We ran DFT-PBEsol on KPdTe (space group Pnma) and found that its G is 9 GPa and its modulus of elasticity in tension is 24 GPa.
When monoclinic Li₄Fe₂Cr₃V₃O₁₆ (space group Cm, #8) is calculated with r²SCAN+U, the G is 63 GPa and the modulus of elasticity in tension is 164 GPa.
As measured, AlN (P63mc) has a shear modulus of 135 GPa (isotropic average of measured elastic constants). As measured, AlN (hexagonal, P63mc) has a Young's modulus of 350 GPa (ceramic). We ran DFT-r2SCAN on cubic aluminum nitride AlN (space group I4̄3d, #220) and found that its G is 121 GPa and its modulus of elasticity in tension is 305 GPa.
We ran DFT-r2SCAN on tetragonal Ba₂Pd intermetallic (space group I4₁/amd, #141) and found that its G is 9 GPa and its modulus of elasticity in tension is 23 GPa.
We ran r²SCAN+rVV10 on orthorhombic PF₃ (space group Pnma, #62) and found that its G is 3 GPa and its modulus of elasticity in tension is 9 GPa.
When monoclinic lithium nickel oxide Li₂NiO₃ (space group C2/m, #12) is calculated with r²SCAN+U, the G is 92 GPa and the modulus of elasticity in tension is 224 GPa.
We ran r²SCAN+rVV10 on cubic magnesium bismuth nitride Mg₃BiN (space group Pm3̄m, #221) and found that its G is 63 GPa and its modulus of elasticity in tension is 151 GPa.
Experimentally, SrO (Fm-3m) has a Young's modulus of 146.9 GPa (240 K, Hill average of single-crystal elastic constants). Experimentally, SrO (rock salt, Fm-3m) has a shear modulus of 58.72 GPa (single crystal, 300 K, Hill average from single-crystal constants, ultrasonic pulse). When hexagonal strontium oxide SrO (space group P6₃/mmc, #194) is calculated with r²SCAN+rVV10, the G is 53 GPa and the modulus of elasticity in tension is 134 GPa.
We ran r²SCAN+rVV10 on trigonal SbAsTe₂S (space group P3m1, #156) and found that its G is 19 GPa and its modulus of elasticity in tension is 48 GPa.
We ran DFT-r2SCAN on Li2NiGeO4 (space group P4122) and found that its G is 90 GPa and its modulus of elasticity in tension is 224 GPa.
We ran DFT (LDA) on orthorhombic LaAsO (space group Cmcm, #63) and found that its G is 44 GPa and its modulus of elasticity in tension is 112 GPa.
When hexagonal Sc₃SiN₂ (space group P6₃/mmc, #194) is calculated with DFT-r2SCAN, the G is 114 GPa and the modulus of elasticity in tension is 274 GPa.
When LiVN2 (space group I-42d) is calculated with DFT-r2SCAN, the G is 54 GPa and the modulus of elasticity in tension is 135 GPa.
When Tb2MgNi6Al7Si2 (space group Cmmm) is calculated with DFT-PBEsol, the G is 80 GPa and the modulus of elasticity in tension is 199 GPa.
When trigonal TaMo₂ intermetallic (space group P3̄m1, #164) is calculated with DFT-r2SCAN, the G is 100 GPa and the modulus of elasticity in tension is 266 GPa.
We ran DFT-r2SCAN on triclinic BaGa₃AlThN₆ (space group P1, #1) and found that its G is 60 GPa and its modulus of elasticity in tension is 159 GPa.
When trigonal Sn₂SbAs₃ (space group P3̄m1, #164) is calculated with r²SCAN+rVV10, the G is 39 GPa and the modulus of elasticity in tension is 100 GPa.